crystal & symmetry & system & theory & remark & result & measured \\
\hline
tetragonal LaOCl & P4/nmm & - & DFT (PBE) & - & lattice constant a 4.129 Å; lattice constant c 6.986 Å; density 5.307 g/cm³; mean distance to the nearest neighbour 2.661 Å; mean distance from La to its 4 nearest neighbours 2.394 Å & a = 4.119, c = 6.883 Å (PbFCl type), density = 5.41 g/cm³ (PbFCl type, X-ray density from lattice constants, X-ray diffraction) \\
W$_{2}$MoGeSi$_{5}$ & Cm & (010) facet, 6.8 Å film & DFT (PBEsol) & - & density of states within about 0.2 eV of the Fermi level 0.700 states/eV per atom & - \\
Sr$_{2}$HfTiO$_{6}$ & P4/mbm & - & DFT (PBEsol) & - & mean electron mass 0.64 electron masses & - \\
AgSn2 & Fm-3m & neutral Sn vacancy, 24-atom cell & DFT (PBE) & - & density of states within about 0.4 eV of the Fermi level 0.457 states/eV per atom & - \\
CaAlSi & - & (11-20) film, about 10 Å thick (on the ordered crystal's own axes), with Ba for the outermost Ca & PBE+D4 & - & work function 3.13 eV & - \\
orthorhombic GeSe & - & 2D sheet, 3 layers & DFT-LDA & - & ionization potential 4.47 eV & GeSe (orthorhombic (GeS-type, Pnma)): ionisation energy = 5.47 eV (photoemission) \\
WMoS$_{4}$ & Pmma & 2D sheet, 2 layers & PBE+D3(BJ) & - & cleavage energy 0.56 J/m² & - \\
NaS$_{2}$ & I-42d & (110) facet, 6.9 Å film & DFT (PBE) & - & electron affinity 3.37 eV & - \\
MgCdSe$_{2}$ & R3m & (11-20) facet, 4.3 Å film & HSE06 hybrid DFT & - & calculated band gap 3.38 eV & - \\
MnP & - & (100)-oriented film, about 8 Å thick, with As for the outermost P & r2SCAN meta-GGA & doubtful & work function 4.70 eV & - \\
Hf$_{2}$ZrCN$_{2}$ & I4/mmm & (001) facet, 6.9 Å film & DFT (PBE) & - & mean distance to the nearest neighbour 2.244 Å; distance between the film's outermost nuclei 4.770 Å; shortest distance between two atoms 2.189 Å & - \\
In$_{3}$GaN$_{3}$As & P3m1 & (11-20) facet, 5.4 Å film & HSE06 hybrid DFT & - & ionization potential 5.06 eV & - \\